Calculated properties

* PtI2Br2 (P2/m, monoclinic): rVV10 B0 28 GPa
* Al4SiC4 (P63mc), +1.5% biaxial strain in the (0001) plane: DD-PBE0 computed Eg^dir 2.632 eV [experimental value: unstrained Al4SiC4 (hexagonal wurtzite-type Al4SiC4, P63mc): smallest direct gap 3.2 eV (phase modulated spectroscopic ellipsometry)]
* AcCuF6 (C2/m, monoclinic), at 7.5 GPa: SCAN+rVV10 total magnetic moment per atom 0.00 μB/atom
* CuAuSn (R-3m, rhombohedral): PBEsol+D3(BJ) (remark: doubtful: it includes the strain energy of another functional's geometry) E_form -0.02 eV/atom